Calculated properties

Y2Ti2O5S2 (101) surface (I4/mmm, No. 139), 3.7 Å slab
functional: DFT-r2SCAN
calculated band gap: 1.8 eV
measured: bulk Y2Ti2O5S2 (Ruddlesden-Popper type layered perovskite, tetragonal, I4/mmm): band gap 1.9 eV (powder, UV-vis diffuse reflectance spectroscopy)

NbV5IrAu intermetallic (Pmm2, No. 25)
functional: DFT-r2SCAN
density: 10.60 g/cm^3
⟨dNN⟩: 2.452 Å
unit-cell edge length a: 4.862 Å
b: 4.867 Å
lattice parameter c: 4.877 Å
V–neighbour distance averaged over the 14 closest atoms: 2.827 Å

ordered Sn0.125Ge0.25Si0.625 (P3m1, No. 156), cobalt atom occupying a silicon lattice site (site 4 of 10), sublattice concentration 1/30
functional: DFT (LDA)
remark: doubtful: it includes the strain energy of another functional's geometry
energy of substitution: 1.6 eV

Cd2HgZn3Te6 (cadmium mercury zinc telluride) (P31m, No. 157)
functional: DFT (LDA)
atomic volume: 31 Å3/atom